Compound	Space group	Case	Method	Remark	Result	experiment
hexagonal Er	No. 194	-	r²SCAN	not the ground state	electronic DOS in a window of about ±0.2 eV centered on the Fermi energy 5.443 states/eV per atom; average v_F 0.585 10⁵ m/s; DOS spin polarization near E_F -82.01 %; maximum atom-resolved spin moment 3.212 Bohr magnetons	ordered moment = 9 μB (hcp, for Er, neutron diffraction)
ordered GaTe0.5Se0.5	-	sheet, uniaxial strain of +1% in the sheet plane, transverse to the shortest primitive vector	LDA	doubtful	E_vac − E_CBM 4.64 eV	-
orthorhombic SrCaSi	No. 62	-	r²SCAN	-	lattice parameter a 8.098 Å; cell length b 4.939 Å; c-axis length 9.106 Å; theoretical density 2.841 g/cm^3; mean nearest-neighbour distance 3.115 Å; shortest bond length from Sr to its first coordination sphere 3.267 Å	a = 8.108, b = 4.944, c = 9.17 Å (single crystal, single-crystal X-ray diffraction, on the paper's own axes)
tetragonal KMgSb	No. 129	at the lattice parameters of KMgBi	AM05	-	lowest q = 0 optical phonon frequency ν_opt (minus sign if imaginary) 72.78 1/cm	-